DFT results

At the LDA level, the neutral P vacancy (site 2 of 2) in Al₃SbP₂ (space group Cc) (36-atom cell) (remark: doubtful) shows a net μ_spin per cell of 0.218 μ_B and a highest spin moment of any atom of 0.058 μ_B.

At the PET-OMAD-S (machine-learned potential) level, the CaMgTe₂(112̄0) surface (space group P3m1) (9.5 Å film) shows a specific surface energy of 0.3 J m-2.

At the PBEsol level, Li₄Ta₃NbO₁₂ (space group R3) (remark: doubtful) shows a CBM effective mass of 1.12 m_0.

At the PBE level, the (100) surface of Ga2AlNP2 (space group Imm2) (7.2 Å film) (remark: doubtful: it includes the strain energy of another functional's geometry) shows a specific surface energy of 0.8 J m-2.

At the revPBE level, Li₃TlTe₃ (space group Pm3̄m) shows a V/N of 33 Å^3/atom.

As measured, TiO2 (anatase, I41/amd) has an ionisation energy of 7.3 eV (valence band maximum relative to vacuum). At the PBEsol level, the (010) surface of brookite (TiO₂) (9.2 Å film) shows an E_vac − E_VBM of 7.9 eV.

According to PBE, a Li dopant on a Co site in B2 SiCo (1 in 16) has a cell parameter a of 2.788 angstrom, a ⟨d⟩ from the doped site to its 8 NNs of 2.441 angstrom and a ΔV/V (per-atom volumes) of 0.306 %.

At the PBE0@PBE level, the RbYCdAs₂(010) surface (space group Cmc2₁) (15.0 Å film) shows an EA of 2.5 eV.

According to PBEsol, La₂ScInO₆ (space group P2₁/c) has a cell parameter a of 5.668 angstrom, a unit-cell parameter b of 5.853 angstrom, a lattice constant c of 9.907 angstrom, a crystallographic density D_x of 6.571 g/cc, an average nearest-neighbour interatomic distance of 2.154 angstrom and an angle β between the conventional lattice vectors a and c of 124.9 degrees.

According to r2SCAN, the NiSb₂(010) surface (space group Pnnm) (15.7 Å film) has an average nearest-neighbour interatomic distance of 2.511 angstrom, a distance between the top and bottom atomic planes of the slab of 14.38 angstrom and a closest atom–atom distance of 2.462 angstrom.

Measurements on PtSi (Pnma) find a work function of 5.4 eV (300 K). According to PBEsol, the orthorhombic PtSi(010) surface (7.2 Å film) has an electron work function of 4.9 eV.

At the PBEsol level, CoSb₂O₆ (space group P4₂/mnm) shows a net magnetization of 0.3 μB/atom.

At the LDA level, the neutral Si vacancy (site 1 of 2) in MoSiC₂ (space group P3m1) (32-atom cell, from the pure elements) (remark: doubtful: it includes the strain energy of another functional's geometry) shows a defect formation energy of 5.9 eV.

According to PW91, the monoclinic WP₂(100) surface (7.4 Å film) has a N(E) within ~0.2 eV of E_F of 0.496 states/eV per atom.

At the WC level, the InGaO₃(0001) surface (space group R3̄) (14.3 Å film) shows an E_vac − E_VBM of 6.1 eV.

In the lab, bulk MoC0.5 (alloy, β, hexagonal, P63/mmc) shows a band gap of 0 eV (a metal, no gap). According to PBE, the Mo₂C(112̄0) surface (space group P3̄m1) (6.1 Å film) has a calculated bandgap of 0.0 eV.

According to HSE06@PBE, NaLiNb₂O₆ (space group R3) has a calculated max. energy gap near E_F of 5.080 eV and a calculated gap between the highest occupied and lowest unoccupied levels of 5.080 eV.

At the PBEsol level, WMo₄C₅ (space group Amm2) shows a N(E) within ~0.4 eV of E_F of 0.208 states/eV per atom.

At the PBE level, WTiS₂Te₂ (space group P6̄m2) shows a N(E) within ~0.4 eV of E_F of 0.638 states/eV per atom and a highest spin moment of any atom of 0.000 μ_B.

According to SevenNet-0 (machine-learned potential), NiZnInSb (space group P3m1) has a VRH shear modulus G of 13.22 GPa, a Hill Young's modulus E_H of 37.23 GPa, an elastic tensor component C11 of 88.09 GPa, an elastic tensor component C12 of 59.34 GPa, an elastic tensor component C13 of 50.94 GPa and an elastic tensor component C33 of 112.7 GPa.

According to WC, ZrN (space group P6₃/mmc) (remark: doubtful) has an average electron speed at the Fermi level of 4.682 10⁵ m/s.

At the HSE06@PBE level, PAsO₄ (space group Pnma) shows a calculated max. energy gap near E_F of 6.493 eV and a calculated gap between the highest occupied and lowest unoccupied levels of 6.493 eV.

Experiment gives Ag3PS4 (Pmn21) a volume of 21.32 Å³/atom (diffraction). According to MACE-MPA-0 (machine-learned potential), Ag₃PS₄ (space group Pmn2₁) has a V/N of 22 Å^3/atom.

According to PBE, the CsCl-type IrAl(110) surface (8.5 Å film) has an electron work function of 5.1 eV.

At the MACE-MPA-0 (machine-learned potential) level, MnCoAlSi (space group F4̄3m) shows a V/N of 11 Å^3/atom.

According to PBEsol, Ni₂AuSn (space group Cmcm) has a V/N of 14 Å^3/atom.

According to r2SCAN, WSnSe₄ (space group Imma) has a V/N of 26 Å^3/atom.

At the HSE03 level, a sheet of SnZrS4 shows an EA of 6.1 eV.

At the LDA level, an As dopant on a Ge site (site 6 of 6) in Sn₂Ge₃ (space group Cm) (1 in 18) shows a N(E) within ~0.4 eV of E_F of 0.120 states/eV per atom.

According to MACE-MPA-0 (machine-learned potential), the (10-11) surface of AgAl (space group R-3m) (7.7 Å film) has a specific surface energy of 0.8 J m-2.

Experiment gives undoped Sb2Se3 (Pnma) a band gap of 1.15 eV. At the r²SCAN+rVV10 level, a P dopant on a Se site (2-fold site) in Sb₂Se₃ (space group Pnma) (1 in 24) shows a calculated max. energy gap near E_F of 0.783 eV and a calculated gap between the highest occupied and lowest unoccupied levels of 0.000 eV.

According to PBE+D3(BJ), a sheet of InGaSe₂ (space group R3m) (2 layers) has an average nearest-neighbour interatomic distance of 2.571 angstrom, a geometric thickness (center to center of the outermost atoms) of 13.27 angstrom and a mean interlayer spacing ⟨d⟩ of 8.146 angstrom.